First-principles data

Gd$_{3}$RuRh (P6$_{3}$/m, No. 176) by PBE+U → volume 25 Å³/atom
GaAlO$_{3}$ (R3, No. 146) by r²SCAN → volume 10 Å³/atom
ordered Mg$_{0.5}$Zn$_{0.5}$Br$_{2}$ (Cmmm, No. 65) by SevenNet-0 (machine-learned potential) (remark: without LO-TO splitting) → highest zone-center phonon 277 cm-1
CuSb$_{2}$Au (Cmmm, No. 65) by LDA → computed band gap 0.0 eV
MnNbBr$_{6}$ (P$\bar{3}$1m, No. 162) by PBE → magnetic moment 0.5 μB/atom
VTaC2 (P4/mmm) by PBEsol → lowest optical phonon at the zone centre (negative if imaginary) 204.9 cm⁻¹
KNaLi$_{2}$Se$_{2}$ (P4mm, No. 99), +2% biaxial strain in the (001) plane, other dimensions held by PBE+D3(BJ) → computed smallest direct gap 2.255 eV
hexagonal lanthana by PBE+D3(BJ) → volume 16 Å³/atom [experiment: La2O3 (Ia-3): volume = 18.62 Å³/atom (diffraction)]